Computed values

Crystal; Symmetry; Case; Method; Remark; Result; observed
Mn3Fe5; R32; -; HSE06; -; net magnetic moment 3.3 μB per atom; -
AsGa₄P₃; P3m1, #156; (112̄0) biaxial strain, ε = -1%; r2SCAN; -; strain normal to the (11-20) plane 0.548 %; -
Cu₂S₃; Fdd2, #43; cell parameters taken from Ag₂S₃; PBE0-1/3; -; computed band gap 3.3 eV; -
Ir₂MoTi₃; Cmmm, #65; -; PBEsol; without LO-TO splitting; highest zone-center phonon frequency 296 cm⁻¹; -
ScPtRh2; P4/mmm; at 10 GPa; PET-OMat-S (machine-learned potential); -; lowest optical phonon at the zone centre (negative if imaginary) 151.9 cm⁻¹; -
Hg₂MgS₃; Cc, #9; under uniaxial strain of +2.4% in the [010] direction; r2SCAN; without LO-TO splitting; highest zone-center phonon frequency 342 cm⁻¹; -
WC-type SeZr; -; -; GFN1-xTB (tight binding); -; density of states within about 0.4 eV of the Fermi level 2.943 states/eV per atom; -
BeCs₄Sb₂; R3̄m, #166; cell parameters taken from Cs₄BeAs₂; r2SCAN0; -; computed smallest direct gap 2.947 eV; -
Ru₂WZn; P4/mmm, #123; -; LDA; -; "density of states within about 0.2 eV of the Fermi level 0.527 states/eV per atom; mean Fermi velocity 3.775 10⁵ m/s; Drude plasma energy (mean over directions) 4.443 eV; Drude plasma energy (in the basal plane) 5.276 eV; Drude plasma energy (along c) 1.881 eV; resistivity times mean free path, ρλ (mean over directions) 12.27 10⁻¹⁶ Ω m²"; -
Ca₅MgTe₆; P31m, #157; -; LDA; doubtful: it includes the strain energy of another functional's geometry; formation energy -1.4 eV per atom; -
HfPtSi; P-62m; -; PBEsol; -; volume 16 Å³ per atom; HfPtSi (Pnma): volume = 15.91 Å³/atom (diffraction)
LiO₄RbW; I4̄, #82; -; AM05; -; formation energy -2.3 eV per atom; -
Pt₃S₈W; P3̄m1, #164; -; r2SCAN; -; density of states within about 0.4 eV of the Fermi level 0.132 states/eV per atom; -
SrAgPdSi2; I-4m2; -; LDA; -; formation energy -0.6 eV per atom; -
CoGeV; P6₃/mmc, #194; (0001) biaxial strain, ε = -1.6%; PBEsol; without LO-TO splitting; highest zone-center phonon frequency 325 cm⁻¹; -
CdO₂Zn; Pmc2₁, #26; -; evGW@r2SCAN; -; computed band gap 1.2 eV; -
Cu2SnS3; Cc; +0.5% uniaxial strain along [001]; PBEsol; without LO-TO splitting; highest zone-center phonon frequency 346 cm⁻¹; -
CsLu₂O₄Rb; P6̄m2, #187; -; AM05; -; hole mass (harmonic mean over directions) 1.544 m_e; -
CoNiO₃; R3̄, #148; -; CHGNet 0.3.0 (machine-learned potential); -; volume 9 Å³ per atom; -
As₄Nb₃O₄Ta; Cm, #8; -; PBEsol; -; lowest optical phonon at the zone centre (negative if imaginary) -44.18 cm⁻¹; -
MoN₂Zr; Pmmn, #59; -; r2SCAN+D3(BJ); -; density of states within about 0.2 eV of the Fermi level 0.510 states/eV per atom; -
RbCsZnO2; I4mm; -; PBEsol; -; formation energy -1.3 eV per atom; -
As₂Ga₄PSb; P4̄m2, #115; -; r2SCAN; -; formation energy -0.4 eV per atom; -
CsF₆KLuNa; I4̄, #82; -; r2SCAN+SOC; -; computed band gap 6.0 eV; -
NbNiPt; C2/c, #15; +4.5% (001) biaxial strain, out-of-plane dimension fixed; PET-MAD-S 1.6 (machine-learned potential); -; lowest optical phonon at the zone centre (negative if imaginary) 73.72 cm⁻¹; -
MoRh₂W; Pmm2, #25; -; TM; -; density of states within about 0.2 eV of the Fermi level 0.759 states/eV per atom; -
Ca2In3GaTe8; Pm; -; r2SCAN; -; volume 34 Å³ per atom; -
BeCd₂S₂Te; I4̄m2, #119; -; HSE06; -; lowest optical phonon at the zone centre (negative if imaginary) 37.84 cm⁻¹; -
As₄Cl₄SeTe₃; P1, #1; -; rVV10; doubtful: the cell and its end members may not have kept one structure; energy of mixing from AsSeCl and AsTeCl in the C2/m structure 3.217 meV/atom; -
NiPdTi₄; P4/mmm, #123; -; r2SCAN; -; density of states within about 0.2 eV of the Fermi level 0.666 states/eV per atom; -
AuF₅Sr; P1̄, #2; -; HISS; -; computed smallest direct gap 5.280 eV; -
AsCaMg₂P; P3m1, #156; -; M08-HX; -; computed smallest direct gap 4.847 eV; -